First-principles data

1. CuPt-ordered Ga0.5Al0.5As (R3m), under uniaxial strain of -1.5% in the [0001] direction: HSE03 calculated smallest direct gap 1.558 eV
2. ordered Mg0.25Zn0.75O (Cm), -2.4% (100) biaxial strain: DFT-PBEsol (remark: without LO-TO splitting) top optical phonon 563 cm⁻¹
3. ordered ZnS0.5Se0.5 (P3m1), under uniaxial strain of +2% in the [11-20] direction: DFT (LDA) volume 20.1 Å³ per atom
4. Ta3MoVC5 (R3m): DFT-PBE energy of formation -0.45 eV per atom
5. PtNi4 (R-3m), -1% (0001) biaxial strain: DFT-PBE net moment 0.60 μB per atom
6. D023 hafnium trialuminide, +3% equibiaxial strain in (110), other strain components zero: LDA (VWN) density of states within about 0.2 eV of the Fermi level 0.286 states/eV per atom
7. HfTa2Nb2C5 (P1), P1 order: DFT-PBEsol volume 11.2 Å³ per atom
8. AlNbO4 (Cmmm), +0.8% biaxial strain in the (010) plane: DFT-PBE lattice constant a 6.483 Å, lattice constant b 6.551 Å, lattice constant c 3.019 Å, density 4.762 g/cm³, mean distance to the nearest neighbour 1.967 Å, shortest distance from O to its first shell of neighbours 1.960 Å
9. Cu3TaAs2I2 (Cmm2), at 6 GPa: r2SCAN0 calculated smallest direct gap 2.046 eV
10. K2NiF4-type Ba2ZrS4: DFT (LDA) (remark: without LO-TO splitting) top optical phonon 390 cm⁻¹
11. AuAlTi2O6 (Pmm2): DFT-PBEsol lattice constant a 3.352 Å, density 5.091 g/cm³, mean distance to the nearest neighbour 1.814 Å, shortest distance from Al to its first shell of neighbours 1.744 Å, longest distance from Al to its first shell of neighbours 1.829 Å
12. MoWN2 (P-3m1): PET-OMAD-S (machine-learned potential) volume 9.9 Å³ per atom
13. MnPtNi6 (P4/mmm): revPBE density of states within about 0.2 eV of the Fermi level 1.387 states/eV per atom, spin polarisation near the Fermi level -55.96 %, largest spin moment on one atom 3.285 μB
14. CoAg3 (Pmm2), -3% uniaxial strain along [100]: PW91 (remark: doubtful) mean Fermi velocity 2.856 10⁵ m/s
15. Rb2CdHfTe4 (P-6m2): PET-OMat-S (machine-learned potential) bulk modulus 15 GPa
16. In6WO12 (R-3), +4.5% (0001) biaxial strain: DFT (LDA) mean electron mass 0.24 electron masses
17. SnPb3C2Ge2 (P3m1): SCAN (remark: doubtful: it includes the strain energy of another functional's geometry) energy of formation 0.90 eV per atom
18. zinc-blende GaN (F-43m): DFT-PBE mean electronic relative permittivity 6.189 [measured: electronic permittivity 5.35 (zinc blende, single crystal, 300 K)]
19. In2GaAs3 (P63mc), +1% (0001) biaxial strain: DFT-PBE volume 28.1 Å³ per atom
20. ZrNbO4 (R-3m), -2.25% uniaxial strain along [11-20]: PET-OMat-S (machine-learned potential) energy relative to the unstrained cell 4.646 meV/atom, uniaxial stress, positive in tension -6.082 GPa
21. Ruddlesden-Popper Sr3Mn2O7: PET-OMat-S (machine-learned potential) volume 12.7 Å³ per atom
22. ordered Ba0.5Sr0.5HfO3 (P4/mmm), +1% (001) biaxial strain: DFT-PBE energy relative to the unstrained cell 2.987 meV/atom, mean in-plane stress, positive in tension 3.492 GPa
23. TiGeO4 (P21/c): rev-vdW-DF2 volume 10.2 Å³ per atom
24. Co5Pd (Amm2), +3% equibiaxial strain in (001), other strain components zero: DFT-PBEsol net moment 1.48 μB per atom
25. HgSiBi2 (P3m1), at 1.5 GPa: revPBE density of states within about 0.2 eV of the Fermi level 0.500 states/eV per atom, mean Fermi velocity 4.596 10⁵ m/s
26. Al6PAs5 (Pm), -1.5% (001) biaxial strain: PET-OMat-S (machine-learned potential) energy relative to the unstrained cell 5.008 meV/atom, mean in-plane stress, positive in tension -2.411 GPa
27. PdPtSi (P-62m): LAK density of states within about 0.2 eV of the Fermi level 0.169 states/eV per atom
28. Ca2NbSnO6 (P4/mmm): DFT-r2SCAN density of states within about 0.2 eV of the Fermi level 0.340 states/eV per atom
29. cadmium chromium sulfide thiospinel: LAK largest spin moment on one atom 3.063 μB [measured: ordered moment 3 μB (normal cubic spinel, single crystal, for Cr, 2 K, SQUID magnetometry)]
30. ordered In0.375Ga0.375Al0.25Sb (P3m1): PET-OMat-S (machine-learned potential) (remark: without LO-TO splitting) top optical phonon 301 cm⁻¹
31. PtNi6 (C2/m), FM ordering: WC density of states within about 0.4 eV of the Fermi level 1.483 states/eV per atom, spin polarisation near the Fermi level -56.72 %, largest spin moment on one atom 0.683 μB
32. trigonal tellurium (P3121), +2% equibiaxial strain in (0001), other strain components zero: DFT-HSE06 calculated band gap 0.73 eV [measured: unstrained Te (P3221): band gap 0.33 eV]